First-principles data

## rock-salt europium monoxide
r2SCAN results
net magnetization: 3.49 μB per atom
experiment: saturation moment per atom = 3.4 μB (ground state)

## AlRuO4 (P21/c)
HSE06 results
theoretical min. direct gap: 1.84 eV

## PmPd2Au4 (I4/mmm)
r2SCAN results
formation energy from the elements: -0.53 eV/atom

## rock-salt terbium monoselenide(100) surface
r2SCAN+rVV10 results
surface energy: 0.67 J/m²

## BaCu3O4 (#65)
r2SCAN+U results
wavenumber of the lowest optical phonon at the Γ point: 113 cm^-1

## TaRh6In5 (#65)
r2SCAN results
shear elastic modulus: 69 GPa
tensile modulus: 184 GPa

## Bi3TaO7 (#20)
r2SCAN+rVV10 results
net magnetization: 0.00 μB per atom

## TlPd3O4 (#225)
DD-r2SCANH with spin-orbit coupling results
theoretical bandgap energy: 1.79 eV

## monoclinic ZrO2 (P21/c), Nb on Zr's site
the study of a defect in HSE06 (with r2SCAN's lattice and size correction) results
donor level below the CBM (HSE06): 1.60 eV
acceptor transition level of the defect above the valence band maximum (HSE06): 4.32 eV
deepest defect level from the nearest band edge (HSE06): 1.60 eV

## Ag16Sn7TcTe8S16 (#42)
r2SCAN+rVV10 results
V/N: 26.4 Å³ per atom

## Ru16Si15Sb (#225)
r2SCAN results
V/N: 12.7 Å³ per atom

## YInSe3 (#160)
HSE06 results
theoretical min. direct gap: 1.51 eV

## ZrSiO4 (I41/amd)
a fit to the RPA's screening (on r2SCAN's bands) results
screening wave vector: 1.46 Å⁻¹

## Ba2Zn2(PO4)2(TeO3) (P21/c)
r2SCAN results
formation energy from the elements: -2.42 eV/atom

## Ge3Te2Se (#164)
HSE06+D3 results
theoretical min. direct gap: 0.22 eV
theoretical Eg^SOC: 0.09 eV
crystallographic density Dx: 6.46 g cm⁻³
signed distance to the hull of all other phases (positive above): 39 meV per atom

## K3BiTe3 (P213)
r2SCAN results
V/N: 40.6 Å³ per atom
experiment: volume = 39.82 Å³/atom (diffraction)